DFT results

compound  symmetry  case  theory  remark  result  experimental value
orthorhombic CoWP  Pnma, No. 62  +1.5% shear, axes [100] and [010]  PBE  doubtful: the average over energy may be far from the value at the Fermi level itself, and can even change the other way  average DOS within approximately ±0.4 eV of the Fermi level 0.637 states/eV per atom  -
tetragonal SrAl₂HfO₆  P4/mmm, No. 123  -  GW (G0W0 from PBE)  -  computed lowest direct band-gap energy E_dir 4.392 eV  -
orthorhombic Pb₃HfF₁₀  Pmmm, No. 47  -  LDA  doubtful  hole effective mass (harmonic mean over directions) 1.742 m_e  -
orthorhombic MnFe₂Ni₃  Pmmm, No. 47  biaxial ε∥ = +1.5%, (100) plane  r2SCAN  doubtful: it relaxed to a cell whose proportions differ from the given one's by over 8%  average DOS within approximately ±0.2 eV of the Fermi level 0.648 states/eV per atom; degree of spin polarisation around EF -57.48 %; highest spin magnetic moment among all atomic sites 3.586 μ_B; E(ε) − E(0) 2.781 meV atom⁻¹; mean in-plane stress (negative in compression) 3.789 GPa  -
RhCo3  R-3m  -  PET-OMat-S (machine-learned potential)  -  average volume per atom 12 A^3/atom  -
In3N2P  Cm  +1.8% shear strain between [001] and [010]  PBE  -  average distance from each atom to its closest neighbor 2.254 Å; minimum distance from P to its nearest neighbors 2.457 Å; longest P bond length in the first coordination shell 2.539 Å  -
Hf2TiS3Se3  -  sheet, on the lattice of Hf2ZrS3Se3  LDA  -  computed band gap 0.3 eV  -
monoclinic ordered Ta₁.₅Nb₀.₅O₅  Pm, No. 6  +0.5% [010] uniaxial strain  PBE  -  E(ε) − E(0) 0.618 meV atom⁻¹; axial stress under uniaxial loading (tensile positive) 3.135 GPa  -
WVSe₂Te₂  -  nanosheet, +6% uniaxial strain along the shortest lattice vector  r2SCAN+rVV10  doubtful  vacuum work function 5.0 eV  -
SiO2  P6422  -  PET-OMAD-S (machine-learned potential)  -  average volume per atom 14 A^3/atom  volume 13.23 Å³/atom (diffraction)
monoclinic CSnO₄  P2₁, No. 4  -  PBE  -  average volume per atom 12 A^3/atom  -
InAgSn2O6  I-42m  -  r2SCAN  -  average volume per atom 12 A^3/atom  -
CuInO2  P4mm  -  PBE  -  average volume per atom 13 A^3/atom  CuInO2 (R-3m): volume 13.60 Å³/atom (diffraction)
rhombohedral ordered Zr₀.₅Ti₀.₅N  R-3m, No. 166  biaxial ε∥ = +3%, (0001) plane  BLYP  -  average volume per atom 12 A^3/atom  -
hexagonal EuAlGe  P-6m2, No. 187  -  MACE-MPA-0 (machine-learned potential)  -  lowest q = 0 optical phonon frequency ν_opt (minus sign if imaginary) -41.61 1/cm  -
monoclinic AlBP₂  C2/m, No. 12  -  LAK  -  average DOS within approximately ±0.2 eV of the Fermi level 0.229 states/eV per atom  -
1T-TiSe₂  -  -  LDA  -  lowest q = 0 optical phonon frequency ν_opt (minus sign if imaginary) 143.0 1/cm  -
rhombohedral ordered Cd₀.₄Zn₀.₆O  R3m, No. 160  -  PBE  -  average volume per atom 14 A^3/atom  -
hexagonal LaGa₂  P6/mmm, No. 191  biaxial ε∥ = +1.5%, (0001) plane  PET-OMat-S (machine-learned potential)  -  E(ε) − E(0) 4.596 meV atom⁻¹; mean in-plane stress (negative in compression) 1.983 GPa  -
hexagonal close-packed Al  -  +3% shear, axes [1-100] and [11-20]  PBE  -  lowest q = 0 optical phonon frequency ν_opt (minus sign if imaginary) 139.7 1/cm  -
GaSe  -  nanosheet, ε_biax = +1.6% in plane  PET-MAD-S 1.6 (machine-learned potential)  without LO-TO splitting  ω_max(Γ) 293 1/cm  -
monoclinic MnSbS₂Br  C2/m, No. 12  ferromagnetic (001) planes stacked antiferromagnetically  r2SCAN  -  total magnetic moment per atom 0.0 Bohr magnetons per atom  -
PbTiO2S  Amm2  at 8 GPa  LDA  -  average volume per atom 14 A^3/atom  -
CuAu-ordered Al₀.₅Ga₀.₅As  P-4m2, No. 115  uniaxially strained by +1% along [100], zero transverse strain  LDA  -  E(ε) − E(0) 0.932 meV atom⁻¹; axial stress under uniaxial loading (tensile positive) 1.379 GPa  -
rhombohedral ScCrB₂O₆  R-3, No. 148  -  PBE+U  -  total magnetic moment per atom 0.3 Bohr magnetons per atom  -
vacancy-ordered double perovskite K₂SnCl₆  Fm-3m, No. 225  -  SCAN  -  computed lowest direct band-gap energy E_dir 2.901 eV  -
rhombohedral Mg₃WO₆  R-3, No. 148  -  rSCAN  doubtful: it includes the strain energy of another functional's geometry  formation enthalpy -2.8 eV atom⁻¹  -
ordered W₀.₅Mo₀.₅Se₂  -  nanosheet, uniaxially strained in-plane by -0.75%, normal to a shortest lattice vector  PBEsol  -  in-plane transverse strain 0.147 %  -
cubic perovskite CsCaCl₃  Pm-3m, No. 221  biaxial ε∥ = +1.5%, (110) plane  PET-MAD-S 1.6+D3(BJ) (machine-learned potential)  without LO-TO splitting  ω_max(Γ) 281 1/cm  -
rhombohedral NiAgPt₂  R-3m, No. 166  -  PBEsol  -  ⟨vF⟩ 3.277 10⁵ m/s; degree of spin polarisation around EF -60.86 %; highest spin magnetic moment among all atomic sites 0.783 μ_B  -
orthorhombic ordered Ca₀.₅Sr₀.₅Hf₀.₅Ti₀.₅O₃  Pmm2, No. 25  -  PBEsol  -  formation enthalpy -3.3 eV atom⁻¹  -
ordered Hf₀.₅Ti₀.₅SSe  -  nanosheet, ε_biax = -0.8% in plane  revTPSS  -  electron affinity 5.5 eV  -